Calculated properties

* CePtIn4 in Cmcm: r2SCAN formation energy -0.65 eV/atom
* BaPt2Cd2 in I4/mmm: PBE net magnetic moment 0.00 μB/atom
* α-PbO in P4/nmm: HSE06+D3 volume 19.1 Å³/atom; vs experiment: volume = 19.65 Å³/atom (30 K, diffraction)
* ScTaN2 in P63/mmc: PBE density 9.72 g/cm³, energy above competing phases -103 meV/atom, cohesive energy 7.34 eV/atom, states at Fermi level 0.01 per eV per atom
* CaTi2O5 in Cmcm: r2SCAN net magnetic moment 0.00 μB/atom
* NaHf2NF6 in C2/m: HSE06 calculated least direct gap 5.46 eV, calculated band gap with spin-orbit coupling 5.44 eV, density 7.17 g/cm³, energy above competing phases 82 meV/atom
* LaGeTe in P4/nmm: PBE density 6.46 g/cm³, energy above competing phases 176 meV/atom, cohesive energy 4.41 eV/atom, states at Fermi level 0.85 per eV per atom
* Pr2MgO4 in Cmce: PBEsol volume 13.2 Å³/atom
* Na8Sr3MgNi4F24 in P1: r2SCAN+U (remark: the magnetic order is undecided) largest atomic moment 1.74 μB, magnetisation 0.18 T, lead of parallel spins over the best other order 0.0 meV per magnetic atom
* CoBrCl in I212121: r2SCAN+U+rVV10 density 3.63 g/cm³, energy above competing phases 62 meV/atom
* YFeBr in P-3m1, metal: Li, role: anode: r2SCAN+rVV10 mean voltage with Li down to 0.05 V 0.53 V, capacity for Li down to 0.05 V 119 mAh/g, change of volume with Li down to 0.05 V 19 %
* ZrMo2GaC2 in P63/mmc: r2SCAN volume 13.0 Å³/atom
* RhPtGe in P-62m: r2SCAN net magnetic moment 0.00 μB/atom
* LiTcRu2Si2 in I4/mmm: r2SCAN formation energy -0.41 eV/atom
* Ba2Ni2GeP in Pnma: the learned potential PET-OMATPES, at its own relaxed structure and not DFT's volume in a learned potential, at its own relaxed structure 23.32 Å³ per atom, formation energy in a learned potential, at its own relaxed structures -0.662 eV per atom, energy above rivals in a learned potential, at its own relaxed structures 154 meV per atom
* HfCoB4 in Cmmm: r2SCAN formation energy -0.61 eV/atom
* Nb3PdB6 in Amm2: r2SCAN density 7.55 g/cm³, energy above competing phases 81 meV/atom, cohesive energy 6.67 eV/atom, states at Fermi level 0.31 per eV per atom
* Eu4H2O3 in P-3m1: PBE largest atomic moment 6.59 μB, magnetisation 2.35 T, size of the spin polarisation at Fermi level 85 %, lead of parallel spins over the best other order 7 meV per magnetic atom
* V2FeH6 in Fm-3m: the learned potential PET-OMATPES, at its own relaxed structure and not DFT's volume in a learned potential, at its own relaxed structure 6.26 Å³ per atom, formation energy in a learned potential, at its own relaxed structures 0.010 eV per atom, energy above rivals in a learned potential, at its own relaxed structures 170 meV per atom
* CuNi2O3 in I4/mmm: r2SCAN net magnetic moment 0.00 μB/atom
* BaCuVS4 in Ama2: PBE net magnetic moment 0.00 μB/atom
* Sr5Ni2Sn in I4/mcm: r2SCAN (remark: the magnetic order is undecided) largest atomic moment 0.16 μB, magnetisation 0.00 T, size of the spin polarisation at Fermi level 0.0 %, lead of parallel spins over the best other order -1 meV per magnetic atom
* Sr3Ni in Pnma: r2SCAN largest atomic moment 0.41 μB, magnetisation 0.00 T, size of the spin polarisation at Fermi level 0.0 %
* Mn(BF4)F in Cmc21: r2SCAN+U net magnetic moment 0.00 μB/atom
* Nd2RuOs3B4 in C2: PBE shear modulus 60 GPa, Young's modulus 163 GPa
* GaVCl3 in Cmcm: r2SCAN+U+rVV10 largest atomic moment 2.42 μB, magnetisation 0.00 T, lead of parallel spins over the best other order -119 meV per magnetic atom
* CaV2O6 in C2/m: r2SCAN+U calculated least direct gap 3.29 eV
* Ba3HgSn2 in Pmn21: HSE06 calculated band gap 0.42 eV
* NiSi3P4 in I-42m: PBE volume 17.7 Å³/atom; vs experiment: volume = 17.22 Å³/atom (diffraction)
* CuCrF6 in P-31c: r2SCAN+U net magnetic moment 0.12 μB/atom
* BaIn2As2 in P63/mmc: PBE formation energy -0.63 eV/atom
* Rb2SiTeO6 in P-31c: r2SCAN+rVV10 net magnetic moment 0.00 μB/atom